| Crystal | Symmetry | Case | Theory | Remark | Result | measured |
|---|---|---|---|---|---|---|
| lutetium monosilicide | No. 63 | - | rev-vdW-DF2 | - | formation energy per atom -0.80 eV per atom | - |
| zinc indium telluride | No. 82 | on the r2SCAN+rVV10 structure | G0W0 and the Wannier-Mott model, for the lowest exciton, which may be dark or indirect | with the binding by the Wannier–Mott model | calculated optical band gap 1.92 eV | band gap 1.4 eV (roughly, a direct gap, at an unstated temperature, by optical absorption) |
| inverse spinel NiFe2O4 | Imma | - | rev-vdW-DF2 | the same as without the splitting, since it is a metal in rev-vdW-DF2 | highest Γ phonon frequency (with NAC) 611 cm⁻¹ | - |
| AgVO2(IO3)2 | Pccn | - | r2SCAN0 | - | calculated min. direct gap 4.00 eV | - |
| HgF2 | Fm-3m | - | AM05 | - | calculated E_gap 0.88 eV | - |
| osmium digermanide | No. 12 | - | revPBE | - | lattice parameter a 9.127 Å; unit-cell parameter b 3.145 Å; cell length c 7.787 Å; angle between the a and c axes 119.18 deg | - |
| pentasilver orthoperiodate | No. 167 | - | r2SCAN0 | - | atomic volume 13.5 Å3/atom | volume 13.63 Å³/atom (diffraction) |
| K2CrO4 | Pnma | - | r2SCAN+rVV10 | - | low-frequency dielectric constant 6.5 | static permittivity 7.31 |
| iron digermanide | No. 140 | - | MS2 | - | spin magnetic moment of Fe 1.38 Bohr magnetons | ordered moment 1 μB (for Fe, 4.2 K, approximate) |
| orthorhombic silver niobium oxide | No. 57 | - | MS2 | - | formation energy per atom -1.88 eV per atom | - |
| tantalum nickel sulfide | No. 63 | - | r2SCAN+D4 | - | lattice parameter a 3.421 Å; unit-cell parameter b 12.334 Å; cell length c 15.128 Å | a = 3.415, b = 12.146, c = 15.097 Å (orthorhombic, earlier experimental structure determination, on the paper's own axes) |
| Pb7Bi4Se13 | No. 12 | - | HSE06 | - | calculated min. direct gap 1.05 eV | band gap 0.29 eV (monoclinic) |